Calculated properties

- Sn2Hg2ZnS5 in I-4m2: GGA-PBEsol (remark: without LO-TO splitting) highest Γ-point phonon frequency 282 1/cm
- MgCd2Zn2O5 in R3m: GGA-PBEsol (remark: without LO-TO splitting) highest Γ-point phonon frequency 603 1/cm
- MnRh2Al3 in P4/mmm: HSE (remark: doubtful; without LO-TO splitting) highest Γ-point phonon frequency 395 1/cm
- SnSiP2 in I-42d: GGA-PBEsol (remark: without LO-TO splitting) highest Γ-point phonon frequency 483 1/cm
- Tl3SO4F in P-43m, on the lattice of Cs3SO4F: SevenNet-l3i5 (machine-learned potential) (remark: without LO-TO splitting) highest Γ-point phonon frequency 935 1/cm
- InGaAl3Sb5 in R3m: GGA-PBEsol (remark: without LO-TO splitting) highest Γ-point phonon frequency 322 1/cm
- barium zirconate in I4/mcm: r²SCAN+D3(BJ)-ATM (remark: without LO-TO splitting) highest Γ-point phonon frequency 806 1/cm [lab value: BaZrO3 (cubic perovskite, Pm-3m): highest zone-centre phonon = 516 cm⁻¹ (single crystal, infrared reflectivity with Kramers-Kronig analysis)]
- BaNiBr6 in R-3m: GGA-PBEsol (remark: without LO-TO splitting) highest Γ-point phonon frequency 257 1/cm
- CaMg2Ag2 in I4/mmm: GGA-PBEsol (remark: without LO-TO splitting) highest Γ-point phonon frequency 278 1/cm
- rubidium hydrosulfide in Cmcm, pressurized to 6 GPa: r²SCAN+D3(BJ)-ATM (remark: without LO-TO splitting) highest Γ-point phonon frequency 2738 1/cm
- B11 TiAg in P4/nmm, under +1.2% shear between [100] and [001]: EAM (force field) (remark: without LO-TO splitting) highest Γ-point phonon frequency 258 1/cm
- Nb5Mo3 in P4/mmm: PET-OMat-S (machine-learned potential) (remark: without LO-TO splitting) highest Γ-point phonon frequency 246 1/cm
- Cd2Sn2SeTe3 in R3m: MACE-MPA-0 (machine-learned potential) (remark: without LO-TO splitting) highest Γ-point phonon frequency 133 1/cm
- Ti2Co in I4/mcm, keeping the Zr2Co lattice: BEEF-vdW (remark: without LO-TO splitting) highest Γ-point phonon frequency 198 1/cm
- Zn3PdAg in C2/c: r²SCAN (remark: without LO-TO splitting) highest Γ-point phonon frequency 208 1/cm
- NbIrCo in P6_3/mmc: HSE (remark: without LO-TO splitting) highest Γ-point phonon frequency 244 1/cm
- Cu2Sc2STe3 in C2: r²SCAN (remark: without LO-TO splitting) highest Γ-point phonon frequency 372 1/cm
- Cs2K2OIBr in I4mm: r²SCAN (remark: without LO-TO splitting) highest Γ-point phonon frequency 261 1/cm
- BaPdH6 in R-3m: PET-MAD-S 1.6 (machine-learned potential) (remark: without LO-TO splitting) highest Γ-point phonon frequency 2121 1/cm
- Zr4CN in Cmmm, -1% biaxial strain in the (010) plane: HSEsol (remark: without LO-TO splitting) highest Γ-point phonon frequency 633 1/cm
- calcium thioaluminate in Cccm: PET-OMat-S (machine-learned potential) (remark: without LO-TO splitting) highest Γ-point phonon frequency 506 1/cm
- BaCaZnTe3 in Cmcm, under +4.5% shear between [001] and [100]: r²SCAN (remark: without LO-TO splitting) highest Γ-point phonon frequency 203 1/cm
- PtAu2Zn3 in P4/mmm: optPBE-vdW (remark: without LO-TO splitting) highest Γ-point phonon frequency 178 1/cm
- ScGaAl2N4 in P-42m, (001)-plane biaxial strain: +0.5%: r²SCAN (remark: without LO-TO splitting) highest Γ-point phonon frequency 715 1/cm